Simulation summary

When Cu2GeSe3 (Cc) is calculated with HSE06 hybrid DFT, the calculated band gap is 0.60 eV. Experiment gives it a band gap of 0.81 eV (300 K, optical absorption edge).

We ran r2SCAN+rVV10 on rhombohedral MgSn2(BO3)2(CO3)2 (No. 148) and found that its calculated minimum direct energy gap is 4.57 eV.

When orthorhombic Cs2PtTe3 (No. 63) is calculated with HSE06 hybrid DFT, the calculated band gap is 1.22 eV.

We ran r2SCAN+rVV10 on orthorhombic SiO2 (No. 36) and found that its ρ_calc is 1.99 g/cm^3, its E_hull (compound itself excluded from the hull) is 31 meV per atom and its E_coh is 6.53 eV per atom. In experiments on SiO2 (phase not stated), the density is 2.65 g/cm³ (crystalline). In experiments on SiO2 (α), the cohesive energy is 1851 kJ/mol (0 K, from formation enthalpies).

We ran r2SCAN meta-GGA on NiPd5 (P4/mmm) and found that its bulk modulus B is 184 GPa.

We ran HSE06 hybrid DFT on monoclinic Sr3Ta2O8 (No. 15) and found that its calculated band gap is 5.67 eV.

We ran r2SCAN meta-GGA on triclinic La7Sc8ThO24 (No. 1) and found that its shear modulus is 73 GPa and its elastic modulus is 189 GPa.

When monoclinic Ba2CaBeO4 (No. 14) is calculated with HSE06 hybrid DFT, the calculated minimum direct energy gap is 4.56 eV.

We ran r2SCAN meta-GGA on orthorhombic LiTiO(AsO4) (No. 62) and found that its ΔH_f is -2.34 eV per atom.

When Ac4TeSeS4 (Pmma) is calculated with r2SCAN+rVV10, the cell volume per atom is 32.4 A^3/atom.

When triclinic ordered Hf0.25Zr0.75O2 (No. 2) is calculated with r2SCAN meta-GGA, the shear modulus is 95 GPa and the elastic modulus is 244 GPa.

When orthorhombic CaYGaO4 (No. 62) is calculated with r2SCAN+U, scaled to measurement, the r²SCAN+U emission energy E_em of Mn²⁺ is 2.07 eV.